DFT results

* L10 TiIr: r2SCAN energy of formation -0.9 eV/atom
* MnGeO4 in Cmmm: r2SCAN+U shear modulus 139 GPa, Young's modulus 352 GPa
* spinel disodium tungstate(100) slab: r2SCAN surface energy 0.5 J/m2
* AgCu₂O₄ in P2₁/c, No. 14: r2SCAN largest atomic moment 0.22 μB, magnetisation 0.11 T, size of the spin polarisation at Fermi level 43 %, lead of parallel spins over the best other order 4 meV per magnetic atom
* Cs2AgCuTeS in P2/m: HSE06+D3 calculated band gap 1.7 eV
* Li₂Ag₂Zn₂GeSiO₈ in P2₁, No. 4: HSE06 volume 12 Å³/atom
* HfVS₃ in C2/m, No. 12: r2SCAN density 5.55 g/cm³, energy above competing phases 17 meV/atom, cohesive energy 5.57 eV/atom
* WTeO₆ in P2/c, No. 13: r2SCAN+U shear modulus 92 GPa, Young's modulus 202 GPa
* GdCuHg7Zn7Se8S8 in Cm: r2SCAN+rVV10 shear modulus 16 GPa, Young's modulus 45 GPa
* copper(I) orthovanadate (Cu₃VO₄) in I4̄2m, No. 121: HSE06 calculated least direct gap 1.98 eV, density 5.35 g/cm³, energy above competing phases 70 meV/atom; vs observed: optical gap = 1.17 eV (roughly, at an unstated temperature, by diffuse reflectance, on a powder)
* MgGe₈Te₂ in P3̄m1, No. 164: r2SCAN+rVV10 density 5.24 g/cm³, energy above competing phases 54 meV/atom, cohesive energy 3.72 eV/atom, states at Fermi level 0.07 per eV per atom
* Nb10Zn2C7 in Pm: r2SCAN volume 13 Å³/atom